Simulation summary

Crystal, Symmetry, System, expt., Method, Remark, E_vac − E_VBM [eV]
Al2 As1 Ga1 P2, "Imm2, orthorhombic", "(010) face, film thickness 11.8 Å", -, HSE06@PBE, -, 5.74
hexagonal-diamond Ge, "P6₃/mmc, hexagonal", "(112̄0) face, H-terminated 4.0 Å slab", -, LDA, -, 5.54
zinc-blende InP, -, "(110) face, film thickness 12.5 Å", "ionisation energy 5.85 eV ((110) face, photoemission)", vdW-DF2, -, 5.38
B1 In1 P1 Sb1, "P3m1, trigonal", "(112̄0) face, film thickness 7.8 Å", -, PBE0@PBE, -, 5.34
Mo1 Se1 Te1, "Pnma, orthorhombic", "nanosheet, 2-layer slab", -, LDA, -, 5.19
B4 N3 P1, "R3̄m, rhombohedral", "nanosheet, 5-layer slab", -, PBE+D3, doubtful, 5.76
rock-salt LiBr, "Fm3̄m, cubic", "(001) face, film thickness 16.2 Å", -, revPBE+D3(BJ), -, 6.78
Mg1 Se3 Zn2, "Imm2, orthorhombic", "(010) face, film thickness 6.1 Å", -, PBE, -, 6.12
CrOCl, -, "Sn substituting for Cr in a sheet, 1 in 8", -, PBEsol, doubtful, 5.64
Ge2 Sb2 Te5, "Cm, monoclinic", "(010) face, film thickness 12.0 Å", -, r²SCAN, -, 4.61
ordered Sn₀.₂₅Si₀.₇₅, "Cmcm, orthorhombic", "(001) face, H-terminated 4.0 Å slab", -, LDA, -, 5.17
Al6 As1 P2 Sb3, "Cm, monoclinic", "(010) face, film thickness 12.4 Å", -, PBEsol, -, 4.93